First-principles data

TPSS predicts that Co₂AlSi [Fm3̄m] has a computed band gap of 0.00 eV. DFT (r2SCAN) gives K4H4TeS3 [P1] a static dielectric constant of 7.1. optPBE-vdW gives InGaSe₂Te [Cm] a lowest optical phonon at the zone centre (negative if imaginary) of 12.83 cm⁻¹. DFT (r2SCAN) gives ZnPbAsSb [Cc] a lattice constant a of 8.735 Å, a lattice constant b of 8.738 Å, a lattice constant c of 7.598 Å, a density of 6.563 g/cm³, a mean distance to the nearest neighbour of 2.579 Å and a β of the conventional cell of 125.0 °. HISS gives Au₂Al [P6̄2m] a computed band gap of 0.00 eV. In the lab, Au2Al (phase not stated) shows a band gap of 0 eV (metallic, no gap). HISS gives IrCo7 [Fm-3m] a density of states within about 0.2 eV of the Fermi level of 0.245 states/eV per atom, a spin polarisation near the Fermi level of -33.26 % and a largest spin moment on one atom of 2.196 μB. DFT-PBEsol gives quaternary Heusler MnCoNiSn (+0.5% isotropic strain within the (001) plane) a magnetic moment of 1.19 μB/atom. As measured, unstrained MnCoNiSn (F-43m) has a saturation moment per atom of 1.2 μB (5 K, magnetisation isotherm to 50 kOe). DFT (r2SCAN) gives LaY₃ [P6̄m2] a density of states within about 0.2 eV of the Fermi level of 1.726 states/eV per atom, a mean Fermi velocity of 2.323 10⁵ m/s, a Drude plasma energy (mean over directions) of 2.956 eV, a Drude plasma energy (in the basal plane) of 2.785 eV, a Drude plasma energy (along c) of 3.272 eV and a resistivity times mean free path, ρλ (mean over directions) of 16.34 10⁻¹⁶ Ω m². r²SCAN+rVV10 gives MgSc₃O [Pm3̄m] a density of states within about 0.2 eV of the Fermi level of 0.513 states/eV per atom. DFT-PBEsol predicts that BaCdSn [Imm2] has a bulk modulus of 37 GPa. DFT (r2SCAN) gives Y₂SSe₂ [Immm] (-1.5% isotropic strain within the (100) plane) an energy relative to the unstrained cell of 5.296 meV/atom and a mean in-plane stress, positive in tension of -2.042 GPa. PET-OMAD-S (machine-learned potential) gives Ta₂SiGe [Amm2] a volume of 15.6 Å³/atom. HISS predicts that Cd₃MgSSe₃ [Pm] has a computed band gap of 2.43 eV. PET-OMAD-S (machine-learned potential) gives K₂MgSnTe₄ [I4̄2m] a bulk modulus of 21 GPa. WC gives Mg₃TiAg₄ [P4/mmm] (with the lattice vectors of Mg₃ScAg₄) a density of states within about 0.2 eV of the Fermi level of 0.648 states/eV per atom. SG4 predicts that Ti₂AlAg [P4/mmm] has a volume of 16.0 Å³/atom.